Calculated properties

[PBEsol] CaTiO3 (P4mm) (remark: doubtful: it relaxed to a cell whose proportions differ from the given one's by over 8%): mean atomic volume = 11.7 Å^3/atom; vs observed: CaTiO3 (Pnma): volume = 11.18 Å³/atom (diffraction)
[PBEsol] rock-salt NbC (Fm-3m): average DOS within approximately ±0.2 eV of the Fermi level = 0.361 states/eV per atom, mean Fermi velocity ⟨v_F⟩ = 8.207 10⁵ m/s, arithmetic mean of the Voigt and Reuss shear moduli = 213.7 GPa, polycrystalline Young's modulus (Hill) = 525.0 GPa, elastic stiffness coefficient c11 = 718.9 GPa, elastic stiffness coefficient c12 = 123.5 GPa; vs observed: shear modulus = 200 GPa (cubic, 293 K), Young's modulus = 580 GPa, C11 = 620 GPa (rock salt, single crystal), C12 = 200 GPa (rock salt, single crystal)
[PET-OMat-S (machine-learned potential)] Ge3 Sn1 Te4 (Cm, No. 8): mean atomic volume = 29.7 Å^3/atom
[RPBE] Hf1 O6 Sn2 Ti1 (I4mm, No. 107), on the lattice of Pb2HfTiO6: computed energy band gap = 1.51 eV
[PBE] hafnium diselenide (HfSe2), atomically thin sheet: lowest q = 0 optical phonon frequency ν_opt (minus sign if imaginary) = 92.33 cm⁻¹
[LDA] Al1 O3 Ti1 (P3m1, No. 156), on the lattice of AlYO3: net magnetization = 0.18 μ_B/atom
[PBEsol] Ta3Mo3Al2C4 (P3m1): unit-cell parameter a = 3.053 Å, unit-cell edge length c = 18.74 Å, ρ_calc = 10.24 g cm⁻³, average nearest-neighbor distance = 2.246 Å
[PBE] sodium hexafluoroarsenate (NaAsF6) (R-3, No. 148): lowest q = 0 optical phonon frequency ν_opt (minus sign if imaginary) = 53.15 cm⁻¹, average high-frequency dielectric constant = 1.840, mean long-wavelength refractive index = 1.356, Δn (n_e − n_o) = 0.000
[r²SCAN] Ba2 N2 Zn1 (I4/mmm, No. 139): computed energy band gap = 0.65 eV
[MACE-MPA-0 (machine-learned potential)] Co1 Cu1 Ni2 (Cmmm, No. 65): incompressibility = 192 GPa
[LDA] Se4 Sn1 Zr1 (P2/m, No. 10): lowest q = 0 optical phonon frequency ν_opt (minus sign if imaginary) = 37.52 cm⁻¹
[PBEsol] Cd1 Te2 Zn1 (Cm, No. 8), +3% biaxial strain in the (001) plane: m_e* = 0.07 m₀
[PBEsol] Co2 Ni1 Pd1 (Cmmm, No. 65): computed energy band gap = 0.00 eV
[SevenNet-0 (machine-learned potential)] Co1 Si1 Ti1 (P-62m, No. 189): mean atomic volume = 13.0 Å^3/atom
[PET-OMAD-S (machine-learned potential)] LuTaO4 (P2/c), +1.5% biaxial strain in the (001) plane: E_strained − E_unstrained = 3.443 meV per atom, mean in-plane stress σ_∥ (positive = tensile) = 2.934 GPa
[MACE-MPA-0 (machine-learned potential)] B1 potassium chloride, at 8 GPa: mean atomic volume = 24.9 Å^3/atom; vs observed: KCl (Fm-3m) at ambient pressure: volume = 30.94 Å³/atom (diffraction)
[HSE06@PBE] Pt1 S4 Se2 Sn2, atomically thin sheet, -1.6% biaxial strain in its plane: computed direct band gap = 2.329 eV
[GFN1-xTB (tight binding)] MoSe2, sheet (remark: without LO-TO splitting): highest optical phonon frequency at Γ = 302 cm⁻¹
[rSCAN] Cu1 Hf1 N2 (P3m1, No. 156), -4.5% uniaxial strain along [0001]: average DOS within approximately ±0.2 eV of the Fermi level = 0.804 states/eV per atom, mean Fermi velocity ⟨v_F⟩ = 2.716 10⁵ m/s
[WC] Mn2 Ni5 Pt1 (Pmmm, No. 47), -1% uniaxial strain along [100]: average DOS within approximately ±0.2 eV of the Fermi level = 1.098 states/eV per atom, spin polarization near E_F = 15.14 %, maximum local spin moment = 3.080 μB
[MACE-MPA-0+D3(BJ) (machine-learned potential)] Mg1 O2 Zn1 (R-3m, No. 166): relative energy E_rel (reference: R3m structure) = -32.89 meV per atom
[PBE] Al2AsSb (R3m): mean atomic volume = 26.8 Å^3/atom
[PBEsol] Al2 As1 Ga4 P5 (Cm, No. 8), +1% biaxial strain in the (001) plane: m_e* = 0.28 m₀
[PBE] Ga2B3N3P2 (Cm): m_e* = 0.41 m₀
[r²SCAN] TaWMo2 (P2/m), +2% biaxial strain in the (001) plane: average DOS within approximately ±0.2 eV of the Fermi level = 0.400 states/eV per atom, mean Fermi velocity ⟨v_F⟩ = 7.315 10⁵ m/s, mean in-plane stress σ_∥ (positive = tensile) = 7.911 GPa
[PBE+D3(BJ)] K1 Li2 Na1 Se2 (P4mm, No. 99), -2% biaxial strain in the (001) plane: mean atomic volume = 21.1 Å^3/atom
[r²SCAN+D3(BJ)] aluminum chloride (AlCl3) (C2/m, No. 12), -0.5% uniaxial strain along [010]: computed energy band gap = 5.78 eV
[PBE+D3(BJ)] In2 Se1 Te1 (Cm, No. 8), -0.8% uniaxial strain along [100]: E_strained − E_unstrained = 0.306 meV per atom, uniaxial tensile stress (negative in compression) = -0.374 GPa
[PBE] hafnium germanate (HfGeO4) (I-4m2, No. 119): mean atomic volume = 12.6 Å^3/atom; vs observed: HfGeO4 (I41/a): volume = 10.34 Å³/atom (diffraction)
[PBE+U] Ca1 Eu2 O3 (C2/c, No. 15): computed band gap on the k-point mesh, which may exceed the true gap (0 if below 0.1 eV) = 0.59 eV
[PBEsol] vacancy-ordered double perovskite cesium tellurium chloride (Fm-3m, No. 225): computed direct band gap = 2.766 eV
[PBE] C4 Mo3 Ti1 (C2/m, No. 12), +1% biaxial strain in the (001) plane: computed energy band gap = 0.00 eV